Computed values

SnPb2ZnSeTe3 (Pm) | PBEsol | volume per atom: 30.5 A^3/atom
GaAl4P5 (I-4, No. 82), +1.6% (001) biaxial strain | r2SCAN | volume per atom: 20.8 A^3/atom
LaScO3 (R-3, No. 148) | r2SCAN | volume per atom: 14.4 A^3/atom; vs observed: LaScO3 (Pnma): volume = 13.31 Å³/atom (diffraction)
Cs3TlF4 (R3m, No. 160) | HSE06 | calculated electronic band gap: 5.23 eV
GeHf3C3Sn (Amm2, No. 38) | PET-OMat-S (machine-learned potential) | volume per atom: 18.8 A^3/atom
Ag3AuTe2 (R32, No. 155) | r2SCAN (remark: doubtful) | electron band mass: 0.32 m0
La2AlInO6 (P21/c, No. 14) | PBEsol | shear sound speed (polycrystalline): 3.319 km/s | elastic Debye temperature θD: 477.2 K
Ti2SSeTe2 (Pm, No. 6) | rVV10 | formation energy per atom: -0.97 eV/atom
MgTiRhGa (F-43m) | LDA | lowest zone-center optical phonon frequency (negative if imaginary): 174.9 cm⁻¹ | average high-frequency dielectric constant: 23.22 | n∞ (orientational average): 4.819 | optical anisotropy Δn (ne − no): 0.000
MgSc2GeN4 (I-42m, No. 121) | PET-OMat-S+D3(BJ) (machine-learned potential) | c44: 67.20 GPa | νH: 0.333 | longitudinal sound velocity vl (polycrystalline): 7.477 km/s | shear sound speed (polycrystalline): 3.742 km/s | elastic Debye temperature θD: 529.5 K
Li2TiI6 (R-3) | LDA (remark: doubtful) | electron band mass: 1.36 m0
B7N6P (R3m, No. 160) | r2SCAN | lattice parameter a: 2.621 Å | unit-cell parameter c: 46.31 Å | mass density: 3.448 g/cm^3 | average nearest-neighbour interatomic distance: 1.579 Å
In2Ga4AsP3Bi2 (C2, No. 5) | PBEsol | calculated electronic band gap: 0.00 eV
HfAlSi (Fdd2) | PET-OMAD-S (machine-learned potential) | formation energy per atom: -0.42 eV/atom
BSi2As (I-42d), +1.5% biaxial strain in the (001) plane | r2SCAN+rVV10 | calculated direct gap Eg,dir: 0.202 eV
ScAlRh2 (Fm-3m) | SevenNet-l3i5 (machine-learned potential) | formation energy per atom: -1.13 eV/atom
InAl4N2P3 (R3m, No. 160), +3% (10-10) biaxial strain | r2SCAN+rVV10 | strain energy Es: 19.37 meV per atom | half-trace of the in-plane stress tensor (compression negative): 5.872 GPa
ScAlO3 (P21/m, No. 11), -1.5% (100) biaxial strain | HSE06+BSE | binding energy of the lowest Q = 0 exciton: 1.353 eV | lowest optically allowed excitonic transition energy: 5.696 eV | index of refraction n at a wavelength of 589 nm accounting for electron-hole attraction: 1.917
KRhSe2 (R3m, No. 160), +1.5% (0001) biaxial strain | PET-OMAD-S (machine-learned potential) | lowest zone-center optical phonon frequency (negative if imaginary): 99.21 cm⁻¹
Sr2Pb (Fm-3m, No. 225) | WC | formation energy per atom: -0.55 eV/atom
TiTe3 (P4/mmm, No. 123) | HSE06 | c44: -3.33 GPa | highest spin moment of any atom: 1.810 μ_B
Au4Si (Im-3m) | HSE06 | formation energy per atom: 0.03 eV/atom
elpasolite Cs2NaLuBr6 (Fm-3m) | PBEsol | bulk modulus B0: 18 GPa
Na2Li2CaP2 (R-3m, No. 166), fixed Na2Li2SrP2 cell | LDA | calculated electronic band gap: 0.93 eV